Heusler Co2TiGe, under biaxial strain of +2% in the (110) plane; LDA; atomic volume 11.9 Å³/atom
AlScO3 (space group R3c); HSE06; atomic volume 9.8 Å³/atom [experiment: AlScO3 (Pnma): volume = 9.30 Å³/atom (293 K, diffraction)]
Pb4CaSe5 (space group I4/m); r²SCAN; atomic volume 28.9 Å³/atom
NiPd2Hf (space group I4/mmm); HISS; atomic volume 14.9 Å³/atom
InCuNi2 (space group P4/mmm); PBEsol; atomic volume 12.8 Å³/atom
Ag, +2% strain applied along the [110] axis; PET-MAD-S 1.6 (machine-learned potential); atomic volume 17.6 Å³/atom [experiment: unstrained Ag (Fm-3m): volume = 17.06 Å³/atom (diffraction)]
PdNiCo4Y6 (space group I4/mmm); PBEsol; atomic volume 18.5 Å³/atom
SnSi2Ge2 (space group Cm); rev-vdW-DF2; atomic volume 24.7 Å³/atom
ZnNa2GeS3Te (space group Cm); r2SCAN+SOC; atomic volume 24.1 Å³/atom
Ga3NP2 (space group I-4m2), -1% uniaxial strain along [001]; CHGNet 0.3.0+D3(BJ) (machine-learned potential); atomic volume 16.9 Å³/atom
ZnCsAs (space group P63/mmc); r2SCANh; atomic volume 30.7 Å³/atom
Au2Cs4PSb (space group Amm2); PET-MAD-S 1.6 (machine-learned potential); atomic volume 38.7 Å³/atom
NiCo (space group R-3m); CHGNet 0.3.0 (machine-learned potential); atomic volume 10.8 Å³/atom
tetragonal NbKO3, -2% strain applied along the [001] axis; SevenNet-l3i5 (machine-learned potential); atomic volume 13.5 Å³/atom [experiment: unstrained NbKO3 (P4mm): volume = 12.98 Å³/atom (diffraction)]
Cu2SnCl6 (space group R3); rVV10; atomic volume 23.6 Å³/atom
Ga3N2P (space group I-4m2); r2SCAN+D3(BJ); atomic volume 13.8 Å³/atom
Pb2RbCsF6 (space group Pm); PBEsol (remark: doubtful); atomic volume 23.9 Å³/atom
HfTiNbN3 (space group I4mm), at 3 GPa; HSE06; atomic volume 10.5 Å³/atom
In3AuSc4 (space group P4/mmm); HSE06; atomic volume 21.5 Å³/atom
Cd2SeTe (space group P3m1); SG4; atomic volume 31.2 Å³/atom
AlCuPdRh (space group F-43m), P = 6 GPa; WC; atomic volume 12.9 Å³/atom
scheelite-type MoCaO4 (space group I41/a); r2SCAN+rVV10; atomic volume 12.8 Å³/atom [experiment: volume = 12.99 Å³/atom (298 K, diffraction)]
BiZn2Ca2Sr2As3 (space group Cm); r2SCAN+D3(BJ)-ATM; atomic volume 26.1 Å³/atom
Cd4SnSiO8 (space group P2/m); OFR2; atomic volume 11.8 Å³/atom
Si4C3Ge (space group Pmm2); HSE06; atomic volume 12.3 Å³/atom
In2Ge2O7 (space group P21/c); MACE-MPA-0+D3(BJ) (machine-learned potential); atomic volume 13.1 Å³/atom [experiment: In2Ge2O7 (C2/m): volume = 12.54 Å³/atom (diffraction)]
LaNiSn2Ge (space group I4mm); MACE-MPA-0 (machine-learned potential); atomic volume 22.6 Å³/atom
NaAlSnTe2Se2 (space group C2); PBEsol; atomic volume 32.1 Å³/atom
Rh4TiHf3As4 (space group P-43m); r2SCAN+rVV10; atomic volume 17.8 Å³/atom
CaZrIr (space group P4/nmm); SOGGA11; atomic volume 25.7 Å³/atom
AlY3Mg2 (space group P-3m1); r2SCAN+SOC; atomic volume 26.0 Å³/atom
Al2GaN3 (space group Immm), under biaxial strain of +1.5% in the (010) plane; MACE-MPA-0 (machine-learned potential); atomic volume 9.0 Å³/atom